## MgSi₂ (P4₂/mnm, #136)
r²SCAN+rVV10 results
electronic DOS in a window of about ±0.2 eV centered on the Fermi energy: 0.327 states/eV per atom

## Pt5Ag4 (I4/mmm)
DFT (r2SCAN) results
electronic DOS in a window of about ±0.2 eV centered on the Fermi energy: 0.538 states/eV per atom

## Au5SnAs2 (Immm)
r²SCAN+rVV10 results
electronic DOS in a window of about ±0.2 eV centered on the Fermi energy: 0.349 states/eV per atom

## Hf₆CN₂ (P3̄1m, #162)
DFT (LDA) results
electronic DOS in a window of about ±0.2 eV centered on the Fermi energy: 0.883 states/eV per atom

## Y₃CoTe (P2₁/m, #11), under +3% shear between [010] and [100]
DFT-PBEsol results
electronic DOS in a window of about ±0.2 eV centered on the Fermi energy: 0.818 states/eV per atom
elastic strain energy: 2.880 meV atom⁻¹
τ: 1.234 GPa

## CaMn₂Bi₂ (P3̄m1, #164)
DFT-PBEsol results
remark: not the ground state
electronic DOS in a window of about ±0.2 eV centered on the Fermi energy: 1.191 states/eV per atom
electron spin polarization in an energy window around EF: -51.27 %
max. atomic spin moment ms: 3.867 Bohr magnetons
orbital magnetic moment of the most magnetic element: 0.078 Bohr magnetons
experiment: ordered moment = 3.85 μB (trigonal CaAl2Si2-type, for Mn, neutron diffraction)

## HfNiSi3 (P2/m), +1.6% biaxial strain in the (100) plane, other dimensions held
hybrid DFT (HSE06) results
electronic DOS in a window of about ±0.2 eV centered on the Fermi energy: 0.153 states/eV per atom
elastic strain energy: 9.427 meV atom⁻¹
⟨σ∥⟩ (tension positive): 6.227 GPa

## Zr₃Ir₂Si₄ (C2/m, #12)
DFT (r2SCAN) results
electronic DOS in a window of about ±0.2 eV centered on the Fermi energy: 0.403 states/eV per atom

## WCo₃ (P6̄m2, #187)
PBEsol+SOC results
electronic DOS in a window of about ±0.2 eV centered on the Fermi energy: 1.124 states/eV per atom
max. atomic spin moment ms: 1.633 Bohr magnetons
max. abs. orbital moment on a single atom: 0.090 Bohr magnetons

## MoRu₂Ni (P4/mmm, #123), uniaxially strained by -0.8% along [100]
DFT-PBEsol results
electronic DOS in a window of about ±0.2 eV centered on the Fermi energy: 0.703 states/eV per atom
mean Fermi velocity ⟨vF⟩: 4.419 10⁵ m/s
elastic strain energy: 0.947 meV atom⁻¹
uniaxial stress (tension positive): -2.656 GPa

## MnCoB₂ (Pmc2₁, #26)
DFT (r2SCAN) results
electronic DOS in a window of about ±0.2 eV centered on the Fermi energy: 0.405 states/eV per atom
electron spin polarization in an energy window around EF: -48.73 %
max. atomic spin moment ms: 2.284 Bohr magnetons
orbital magnetic moment of the most magnetic element: 0.014 Bohr magnetons

## Hf₃SiO (Cmcm, #63), under +2.25% shear between [100] and [010]
DFT (r2SCAN) results
electronic DOS in a window of about ±0.2 eV centered on the Fermi energy: 0.260 states/eV per atom
elastic strain energy: 3.110 meV atom⁻¹
τ: 2.833 GPa

## Hf₆CrSn₂ (P6̄2m, #189), under biaxial strain of +3.6% in the (101̄0) plane
MS1 results
electronic DOS in a window of about ±0.2 eV centered on the Fermi energy: 0.759 states/eV per atom
elastic strain energy: 17.30 meV atom⁻¹
⟨σ∥⟩ (tension positive): 4.402 GPa

## TaCo₅ (C2/m, #12)
DFT-PBEsol results
electronic DOS in a window of about ±0.2 eV centered on the Fermi energy: 1.148 states/eV per atom
electron spin polarization in an energy window around EF: -46.38 %
VRH shear modulus G: 105.0 GPa
Young's modulus (Voigt–Reuss–Hill average): 274.9 GPa
max. atomic spin moment ms: 1.319 Bohr magnetons
isotropic Poisson ratio (VRH): 0.309

## OsReO₆, isolated sheet, in-plane strain: +1.6%, biaxial
DFT-PBEsol results
electronic DOS in a window of about ±0.2 eV centered on the Fermi energy: 0.421 states/eV per atom
electron spin polarization in an energy window around EF: 10.60 %
max. atomic spin moment ms: 0.548 Bohr magnetons
mean in-plane stress (σxx + σyy)/2 (negative in compression): 5.297 N/m

## AsSb (P63/mmc)
vdW-DF3-opt1 results
electronic DOS in a window of about ±0.2 eV centered on the Fermi energy: 0.456 states/eV per atom
mean Fermi velocity ⟨vF⟩: 9.426 10⁵ m/s